- Hg2MgSe2Te (Immm): LDA theoretical band gap 0.00 eV
- RbAgSnCl6 (#149): rSCAN theoretical band gap 2.23 eV
- LaPdP (#194): WC theoretical band gap 0.00 eV
- Zr4AuInN2 (#187): MS-B86bl theoretical band gap 0.00 eV
- CuPS3 (#136), at 8 gigapascals: HSE06 theoretical band gap 1.99 eV; vs experiment: CuPS3 (P42/mnm) at ambient pressure: band gap 2.2 eV (298 K, UV-vis diffuse reflectance)
- In2Al2AsBi3 (#156): B1WC (remark: doubtful: the run may have ended in a false, metastable or unconverged electronic or spin state) theoretical band gap 0.31 eV
- ordered Hg0.25Zn0.75S (#215): HSE06 theoretical band gap 2.41 eV
- Rb2HgGeSe4 (#121): HSE06 theoretical band gap 2.53 eV